{"formula": "O4SiSn", "sg": "Cmmm", "xc": "PET-OMat-S+D3(BJ) (machine-learned potential)", "remark": "without LO-TO splitting", "maximum zone-center phonon frequency (no LO-TO splitting) [cm^-1]": 815}
{"formula": "cubic perovskite NbO3Sr", "sg": "Pm-3m", "case": "+2.4% isotropic strain within the (001) plane", "xc": "WC", "remark": "doubtful: it includes the strain energy of another functional's geometry", "E_strained − E_unstrained [meV/atom]": 31.15}
{"formula": "CdO4Sn3", "sg": "Pmm2", "xc": "PBE+D3(BJ)", "ΔE_f [eV per atom]": -1.2}
{"formula": "BNi", "sg": "Cmcm", "case": "+1.5% strain along [001], no Poisson relaxation", "xc": "WC", "electronic density of states near the Fermi level (within about 0.2 eV) [states/eV per atom]": 0.289, "Fermi-surface average of v_F [10⁵ m/s]": 4.762}
{"formula": "MoSe3TeW", "sg": "P3m1", "case": "-1.5% axial strain in the [1-100] direction", "xc": "SevenNet-l3i5+D3(BJ) (machine-learned potential)", "volume [Å³ per atom]": 21}
{"formula": "MnZnSe2", "sg": "P3m1", "case": "-2.4% biaxial strain in the (11-20) plane", "xc": "MACE-MPA-0 (machine-learned potential)", "volume [Å³ per atom]": 24}
{"formula": "FeLuMo2O8", "sg": "P1", "xc": "PBE+U", "maximum spin magnetic moment on a single atom [μ_B]": 3.750}
{"formula": "HfO8Ti2Zr", "sg": "Cmm2", "case": "-1% axial strain in the [100] direction", "xc": "r2SCAN meta-GGA", "unit-cell edge length a [Å]": 6.607, "length of lattice vector b [Å]": 6.682, "unit cell dimension c [Å]": 6.225, "theoretical density [g/cm³]": 5.963, "average nearest-neighbour interatomic distance [Å]": 1.974, "shortest bond length from Zr to its first coordination sphere [Å]": 2.077}
{"formula": "GeP", "case": "2D slab", "xc": "DFT-LDA", "unit-cell edge length a [Å]": 3.578, "length of lattice vector b [Å]": 20.96, "average nearest-neighbour interatomic distance [Å]": 2.324, "vertical distance between the top and bottom atoms [Å]": 4.902, "shortest bond length from Ge to its first coordination sphere [Å]": 2.317, "distance from Ge to its farthest first-shell neighbor [Å]": 2.441}
{"formula": "C3NbSi2", "sg": "P3m1", "case": "-1.2% isotropic strain within the (11-20) plane", "xc": "r2SCAN meta-GGA", "unit-cell edge length a [Å]": 3.143, "unit cell dimension c [Å]": 15.91, "theoretical density [g/cm³]": 4.475, "average nearest-neighbour interatomic distance [Å]": 1.914, "shortest bond length from C to its first coordination sphere [Å]": 1.870, "distance from C to its farthest first-shell neighbor [Å]": 2.144}
{"formula": "Cd2MgS3", "sg": "I-4m2", "xc": "DFT (PBEsol)", "calculated E_g [eV]": 1.6}
{"formula": "rutile TiO2", "sg": "P42/mnm", "case": "-0.5% biaxial strain in the (001) plane", "xc": "DFT-LDA", "volume [Å³ per atom]": 10, "measured": "unstrained TiO2 (P42/mnm): volume = 10.39 Å³/atom (300 K, diffraction)"}
{"formula": "ZnCr2O4", "sg": "I41/amd", "xc": "PBE+U", "unit-cell edge length a [Å]": 6.002, "unit cell dimension c [Å]": 8.444, "measured": "a = 5.889, c = 8.317 Å (6.9 K, synchrotron X-ray powder diffraction)"}
{"formula": "Ga3NO3", "sg": "R-3m", "xc": "HSE06@PBE", "calculated minimum direct band gap [eV]": 3.068}
{"formula": "CSiSn2", "sg": "P3m1", "xc": "DFT (PBEsol)", "electronic density of states near the Fermi level (within about 0.2 eV) [states/eV per atom]": 0.348}
{"formula": "α-NiS", "sg": "P63/mmc", "case": "initial symmetry P-3m1", "xc": "DFT (PBEsol)", "calculated E_g [eV]": 0.0, "measured": "band gap = 0.15 eV (hexagonal NiAs-type, low-temperature phase, single crystal, optical reflectivity)"}